Au2ZnGa3 [P-4m2] by PBEsol+D3(BJ) -> DOS near EF (about ±0.4 eV) 0.336 states/eV per atom
Ta2N [P-31m], uniaxial strain ∥ [1-100]: +2.4%, transverse dimensions constant by GGA-PBEsol -> DOS near EF (about ±0.2 eV) 0.365 states/eV per atom, energy difference ΔE with respect to the unstrained lattice 11.00 meV per atom, longitudinal stress in uniaxial tension (+) or compression (−) 11.05 GPa
La2Cu2PbSn [P-6m2], +1.6% biaxial strain in the (0001) plane by r²SCAN+D3(BJ) -> average volume per atom 25.4 Å³/atom
AsSeI [C2/m] by rVV10 -> mh* (harmonic average over directions) 0.677 mₑ, Voigt–Reuss–Hill shear modulus 7.80 GPa, VRH-averaged elastic modulus E 21.11 GPa, Voigt-Reuss-Hill Poisson ratio ν_VRH 0.353
SrCu3 [R-3m] by PET-OMat-S (machine-learned potential) -> Voigt–Reuss–Hill shear modulus 22.70 GPa, VRH-averaged elastic modulus E 59.65 GPa, c11 123.4 GPa, c12 58.10 GPa, c13 16.04 GPa, c33 79.99 GPa
CoIrPt4Al8 [C2/m], -1.6% biaxial strain in the (010) plane by r²SCAN -> length of lattice vector a 13.64 Å, unit-cell parameter b 4.248 Å, unit-cell parameter c 7.150 Å, density ρ 10.16 g/cm^3, average nearest-neighbor distance 2.491 Å, shortest Co–X distance (X in the first shell) 2.523 Å
Rh5Ni2 [I4/mmm] by r²SCAN -> DOS near EF (about ±0.2 eV) 1.271 states/eV per atom, spin polarisation near the Fermi level -16.75 %, largest atomic spin magnetic moment 0.820 μ_B
ZnIrF6 [R-3] by GGA-PBEsol -> c13 32.62 GPa, c33 82.59 GPa, c44 36.51 GPa, largest atomic spin magnetic moment 0.547 μ_B, Voigt-Reuss-Hill Poisson ratio ν_VRH 0.222, longitudinal wave velocity of the polycrystalline aggregate 3.236 km s⁻¹
YSc2AlN4 [Cm] by SOGGA11 -> calculated minimum direct band gap 1.514 eV
La2CuN3 [Immm] by DFT-LDA (remark: doubtful) -> spin polarisation near the Fermi level -13.81 %
NbCo3 [I4/mmm], at 6 GPa by optPBE-vdW -> total magnetic moment per atom 0.38 μ_B/atom; vs experiment: NbCo3 (C15, Fd-3m) at ambient pressure: saturation moment per atom = 0.128 μB
C6H4BBrO2 [C2/c], biaxially strained by -2.25% in the (001) plane by PET-OMAD-S+D3(BJ) (machine-learned potential) -> average volume per atom 10.9 Å³/atom; vs experiment: unstrained C6H4BBrO2 (C2/c): volume = 12.09 Å³/atom (120 K, diffraction)
LuAl2GaN4 [Cmmm] by r²SCAN -> average volume per atom 10.0 Å³/atom
GeSe2 [I-42d], ε_biax = +2.4% in the (001) plane, all other strains zero by DD-r²SCANH -> calculated minimum direct band gap 3.180 eV; vs experiment: unstrained GeSe2 (P21/c): band gap = 2.5 eV (crystalline)
Pb2ScBiO6 [Fm-3m], fixed Ba2ScBiO6 cell by LAK (remark: doubtful) -> mh* (harmonic average over directions) 1.695 mₑ
Ga2SeS [P-6m2] by PET-OMAD-S+D3(BJ) (machine-learned potential) -> ΔHf -0.62 eV/atom